Computed values

Crystal & Symmetry & System & lab value & Functional & Remark & Average volume per atom [Å^3/atom] \\
\hline
SrLaKF$_6$ & #143 & - & - & HSE & - & 15.4 \\
Ga$_3$AlSe$_4$F$_4$ & #156 & - & - & PET-MAD-S 1.6+D3(BJ) (machine-learned potential) & - & 21.3 \\
Sc$_2$InYTe$_2$ & #99 & -0.8% equibiaxial strain in (001) & - & r²SCAN & - & 26.3 \\
β1-AlCu$_3$ & #225 & +1% equibiaxial strain in (111) & - & DFT-LDA & - & 11.6 \\
pyrochlore yttrium hafnate & #227 & - & - & AM05 & - & 12.8 \\
Ga$_2$AgPt$_2$ & #164 & - & - & PET-OMat-S (machine-learned potential) & - & 17.8 \\
Ga$_2$Al$_3$CuO$_8$ & #44 & - & - & PBEsol+D3(BJ) & - & 9.5 \\
GaIn$_2$P$_3$ & #119 & at p = 4 GPa & - & r²SCAN & - & 22.7 \\
Bi$_2$CoO$_6$ & #162 & under uniaxial strain of +1.6% in the [0001] direction & - & HSE & - & 12.8 \\
Cd$_2$Hg$_2$CaS$_5$ & #44 & - & - & r2SCAN-L & - & 27.0 \\
MgHg3Te4 & P-43m & - & - & LAK & - & 37.1 \\
NiCo4Pd & P2/m & - & - & HSE & - & 12.7 \\
K3ClBr2 & P-3m1 & at 1.5 GPa & - & PET-MAD-S 1.6 (machine-learned potential) & - & 31.8 \\
In$_2$Cu$_2$Sb & #164 & - & - & HSE & - & 21.2 \\
InCu$_2$Y$_2$ & #71 & - & - & GGA-PBEsol & - & 20.4 \\
Cu$_3$Si (tricopper silicide) & #221 & - & - & optB88-vdW & - & 12.2 \\
InMo$_3$ & #123 & - & - & GGA-PBEsol & - & 16.7 \\
SnAu$_2$Zn & #6 & - & - & r²SCAN & - & 19.6 \\
HgCdS$_2$ & #115 & superlattice with 2/2 periodicity & - & GGA-PBEsol & - & 25.0 \\
ZnSrBaF$_6$ & #44 & - & - & PET-MAD-S 1.6 (machine-learned potential) & - & 15.2 \\
AgAuSn8 & C222 & -1% biaxial strain in the (100) plane & - & BEEF-vdW & doubtful: it relaxed to a cell whose proportions differ from the given one's by over 8% & 27.3 \\
IO$_2$F (iodyl fluoride) & #9 & +3% equibiaxial strain in (010) & - & PBEsol+D3(BJ) & doubtful: it relaxed to a cell whose proportions differ from the given one's by over 8% & 14.5 \\
LuYH$_4$ & #123 & superlattice with 1/1 periodicity & - & MACE-MPA-0 (machine-learned potential) & - & 11.2 \\
CuO$_8$PtRu$_2$ & Immm & under biaxial strain of -1% in the (100) plane & - & GGA-PBEsol & - & 10.2 \\
Al$_2$In$_2$NAs$_3$ & #115 & - & - & GFN1-xTB (tight binding) & - & 20.9 \\
1T-titanium disulfide & #164 & - & volume = 19.14 Å³/atom (diffraction) & vdW-DF2 & - & 21.4 \\
TiO & P-62m & - & TiO (Fm-3m): volume = 9.11 Å³/atom (diffraction) & r²SCAN & - & 10.3 \\
hexagonal cadmium selenide & - & -1.5% equibiaxial strain in (11$\bar{2}$0) & unstrained CdSe (P63mc): volume = 28.05 Å³/atom (diffraction) & vdW-DF2 & - & 31.9 \\
Al$_2$InAs$_3$ & #44 & -1.2% equibiaxial strain in (001) & - & HSE & - & 24.2 \\
HgNb$_2$Cl$_6$ & #12 & - & - & HSE06+D3(BJ) & - & 22.6 \\
Cu$_4$ScMg & #216 & under uniaxial strain of -2% in the [111] direction & - & r²SCAN & - & 14.2 \\
MgCd3Se4 & P3m1 & - & - & optB86b-vdW & - & 28.4 \\